1. PuBr3 (Cmcm, orthorhombic): PBEsol+U largest atomic spin magnetic moment 4.793 μ_B
2. Al3Pt2 (P-3m1, trigonal), (11-20) facet, 4.2 Å thick film: vdW-DF-cx (remark: doubtful: it includes the strain energy of another functional's geometry) surface energy per unit area 1.83 J m⁻²
3. AlGa4InSb6 (Pm, monoclinic), neutral antisite gallium on the antimony sublattice (site 5 of 6), supercell size: 24 atoms, reference: pure elements: vdW-DF (remark: doubtful: it includes the strain energy of another functional's geometry) E_form 0.61 eV
4. Ge5Si2C (Cmm2), neutral Ge-on-C antisite, 32-atom cell, from the pure elements: r2SCAN meta-GGA E_form -2.12 eV
5. RhTiAs, slab model of the (110) surface, ~8 Å thick, indexed on the ordered crystal's axes, outermost As replaced by P: HSE06 hybrid DFT computed direct band gap 0.559 eV
6. CsTe2O6 (Fd-3m), neutral Te vacancy, 36-atom cell: r2SCAN meta-GGA average outward displacement of the defect's nearest neighbors 0.153 Å, maximum change in position of a host atom 0.412 Å
7. AuCaSrAsO6 (Cm, monoclinic): MACE-MPA-0 (machine-learned potential) compression modulus 96 GPa
8. La2Ru3Ni (R-3m), neutral Ru-on-La antisite, 24-atom cell, from the pure elements: DFT (PBEsol) E_form 3.08 eV
9. RuYSb2 (P4/nmm, tetragonal): DFT (PBEsol) compression modulus 90 GPa
10. In4Ga3Sb7 (Cm), neutral Sb-on-Ga antisite (site 1 of 3), 42-atom cell: DFT (PBEsol) computed ε(lowest unoccupied) − ε(highest occupied) 0.000 eV
11. VW3N4 (Pmm2), Mo substituting for W (site 1 of 3), 1 in 12: r2SCAN meta-GGA mean density of states in a window of roughly ±0.4 eV centred on EF 0.509 states/eV per atom
12. RbClF (I4/mmm, tetragonal), (001) facet, 9.2 Å thick film: SevenNet-l3i5 (machine-learned potential) surface energy per unit area 0.16 J m⁻²
13. Pd2Pt2Sr2P3 (I-4m2, tetragonal), (100) facet, 8.3 Å thick film: DFT-LDA mean density of states in a window of roughly ±0.2 eV centred on EF 0.455 states/eV per atom
14. VBaO2H (P4/mmm, tetragonal), neutral barium vacancy, supercell of 30 atoms: rMS-RPBEl mean density of states in a window of roughly ±0.4 eV centred on EF 0.305 states/eV per atom, spin polarization ratio near the Fermi energy 99.77 %, M_tot per cell 10 μ_B, largest atomic spin magnetic moment 1.660 μ_B
15. Co2CaSiP (I4mm, tetragonal), neutral silicon vacancy, supercell size: 25 atoms, reference: pure elements: SevenNet-l3i5 (machine-learned potential) E_form 2.37 eV
16. CsAsF4 (C2, monoclinic): DFT (PBEsol) average volume per atom 21.3 Å³ per atom; vs measured: CsAsF4 (P21): volume = 21.10 Å³/atom (diffraction)
17. Ni3Au2CuSn6 (P-3m1), (10-10) surface, 10.6 Å film: r2SCAN meta-GGA mean density of states in a window of roughly ±0.2 eV centred on EF 0.511 states/eV per atom
18. H2V2O5 (C2/m), (100) surface, 6.0 Å film: r2SCAN meta-GGA magnetic moment 0.22 μ_B/atom
19. CaC2-type YC2, germanium-on-carbon substitution, 1 in every 16 substituted: optB88-vdW (remark: doubtful: it includes the strain energy of another functional's geometry) substitution energy 2.13 eV
20. Cr5V (Cmmm, orthorhombic), (010) facet, 18.0 Å thick film: rev-vdW-DF2 (remark: doubtful: it includes the strain energy of another functional's geometry) surface energy per unit area 3.55 J m⁻²
21. KMnF3 (P21/m): DFT (PBEsol) (remark: not the ground state) minimum nearest-neighbour distance 2.100 Å
22. YMg5Ca2 (I4/mmm, tetragonal), neutral calcium vacancy, supercell of 32 atoms: r2SCAN meta-GGA mean density of states in a window of roughly ±0.4 eV centred on EF 0.682 states/eV per atom
23. AgYMg (P-62m, hexagonal): r2SCAN meta-GGA formation energy per atom -0.30 eV/atom
24. GeBi4Te7 (P-3m1, trigonal), lithium-on-bismuth substitution (site 2 of 2), 1 in every 12 substituted: DFT (PBEsol) computed largest spacing between adjacent energy levels near the Fermi level 0.369 eV, computed ε(lowest unoccupied) − ε(highest occupied) 0.000 eV; vs measured: undoped GeBi4Te7 (P-3m1): band gap = 0.21 eV (powder, temperature dependence of resistivity in the intrinsic region)
25. AlPtBa2 (R3m, rhombohedral): HSE06 hybrid DFT (remark: doubtful) ⟨vF⟩ 3.381 10⁵ m/s
26. SrBa3 (Cmcm, orthorhombic): HSE12s mean density of states in a window of roughly ±0.2 eV centred on EF 1.160 states/eV per atom
27. Ni4PtCo2 (Imm2, orthorhombic), (100) facet, 6.3 Å thick film: WC (remark: doubtful: it includes the strain energy of another functional's geometry) surface energy per unit area 2.82 J m⁻²
28. In2Sc2S (R-3m, rhombohedral), (11-20) facet, 3.5 Å thick film: PET-MAD-S 1.6 (machine-learned potential) surface energy per unit area 0.92 J m⁻²
29. Zr2CuS4 (I41/amd), neutral S vacancy, 28-atom cell, from the pure elements: DFT-LDA (remark: doubtful: it includes the strain energy of another functional's geometry) E_form 4.53 eV
30. SnAg2Ba2, slab model of the (010) surface, ~13 Å thick, indexed on the ordered crystal's axes, outermost Ag replaced by Zn: DFT (PBEsol) computed VBM–CBM gap 0.00 eV
31. VTa2O6 (P4_2/mnm, tetragonal), sulfur-on-oxygen substitution (site 2 of 2), 1 in every 24 substituted: DFT (PBEsol) (remark: not the ground state; doubtful: it includes the strain energy of another functional's geometry) substitution energy 4.52 eV
32. HfSSe (P2_1/m, monoclinic), two-dimensional structure, 1-layer: rev-vdW-DF2 VBM depth below vacuum 5.90 eV